We ran r2SCAN on Hf2 Ni1 Si2 (space group Immm) (on the lattice of Hf2PdSi2) and found that its lowest optical phonon frequency at Γ (imaginary shown as negative) is 113.8 cm^-1.
When Bi2 Na1 Rb1 S4 (space group C2) is calculated with HSE06, the lowest optical phonon frequency at Γ (imaginary shown as negative) is 20.99 cm^-1.
When 8H-SiC (-3% uniaxial strain along [1-100]) is calculated with PBEsol, the lowest optical phonon frequency at Γ (imaginary shown as negative) is 106.7 cm^-1, the direction-averaged optical dielectric constant is 7.136 and the long-wavelength index of refraction (isotropic average) is 2.671. As measured, unstrained SiC (wurtzite, P63mc) has a refractive index of 2.648 (at 589.5 nm). As measured, unstrained SiC (α) has an electronic permittivity of 6.7 (from n squared).
When Al1 In1 P2 (space group R3m) (+3% biaxial strain in the (11-20) plane) is calculated with r2SCAN, the lowest optical phonon frequency at Γ (imaginary shown as negative) is 51.34 cm^-1, the direction-averaged optical dielectric constant is 8.583 and the long-wavelength index of refraction (isotropic average) is 2.930. In the lab, Al1 In1 P2 (alloy, F-43m) shows a refractive index of 2.9251 (film, at 1735.21 nm, spectroscopic ellipsometry at 1.735 µm).
We ran N12 on Au1 Pd1 (space group Pmma) and found that its lowest optical phonon frequency at Γ (imaginary shown as negative) is 53.45 cm^-1.
We ran HSE06 on Cd2 Hg1 S1 Se3 Zn1 (space group Pmm2) (+1.2% biaxial strain in the (001) plane) and found that its lowest optical phonon frequency at Γ (imaginary shown as negative) is 30.86 cm^-1.
We ran PET-OMat-S (machine-learned potential) on B1 In2 N1 P2 (space group Cm) and found that its lowest optical phonon frequency at Γ (imaginary shown as negative) is 79.55 cm^-1.
When Ge4 Pb1 Sn1 (space group Imm2) is calculated with PBEsol, the lowest optical phonon frequency at Γ (imaginary shown as negative) is 29.50 cm^-1.
When Al1 As2 In3 P2 (space group Amm2) is calculated with r2SCAN, the lowest optical phonon frequency at Γ (imaginary shown as negative) is 47.71 cm^-1.
When Nb1 O4 Y1 (space group P2/c) (+1.2% uniaxial strain along [100]) is calculated with HISS, the lowest optical phonon frequency at Γ (imaginary shown as negative) is 146.4 cm^-1.
We ran PBEsol on Al2 As3 In2 P1 (space group Amm2) and found that its lowest optical phonon frequency at Γ (imaginary shown as negative) is 45.60 cm^-1, its lattice thermal conductivity at 300 K, averaged over x, y and z is 17.21 W m-1 K-1 and its direction-averaged lattice contribution to the thermal conductivity at 300 K with every element isotopically pure is 17.25 W m-1 K-1.
When Nb1 Rb1 Se4 Tl2 (space group I-42m) is calculated with r2SCAN, the lowest optical phonon frequency at Γ (imaginary shown as negative) is 25.83 cm^-1.
We ran PBEsol on Ge2 S1 Te1 (space group Cm) (+1.5% biaxial strain in the (100) plane) and found that its lowest optical phonon frequency at Γ (imaginary shown as negative) is 21.92 cm^-1.
We ran PBEsol on Ta2Mo (space group Cmcm) and found that its lowest optical phonon frequency at Γ (imaginary shown as negative) is 115.7 cm^-1.
When Cd3 Mg1 Pd2 (space group P6/mmm) (on the lattice of MgPd2Zn3) is calculated with PET-OMat-S (machine-learned potential), the lowest optical phonon frequency at Γ (imaginary shown as negative) is -107.4 cm^-1.
We ran r2SCAN on Bi2 O2 Te1 (space group I4/mmm) (-0.8% biaxial strain in the (110) plane) and found that its lowest optical phonon frequency at Γ (imaginary shown as negative) is 23.78 cm^-1.